First-principles data

Formula	Symmetry	measured	Method	Cell volume per atom [Å³/atom]
Cl2 N2 S3	#4	-	r²SCAN+D4	21.3
Cu5 Ir4 Ni1 Pt4	#1	-	PET-OMat-S (machine-learned potential)	13.8
CdAl4SbAs3Se	Pm	-	DFT-PBEsol	25.0
Cl4 I1 Rb5	#139	-	PET-OMat-S (machine-learned potential)	41.1
Fe	#225	volume = 11.58 Å³/atom (diffraction)	MACE-MPA-0 (machine-learned potential)	10.3
Ta1 Te4	#124	Ta1 Te4 (P4cc): volume = 28.89 Å³/atom (diffraction)	DFT-PBEsol	28.8
Mg3BN3	P4/mmm	Mg3BN3 (P63/mmc): volume = 12.46 Å³/atom (diffraction)	MACE-MPA-0 (machine-learned potential)	10.9
S3 W2	#11	-	DFT-PBEsol	16.0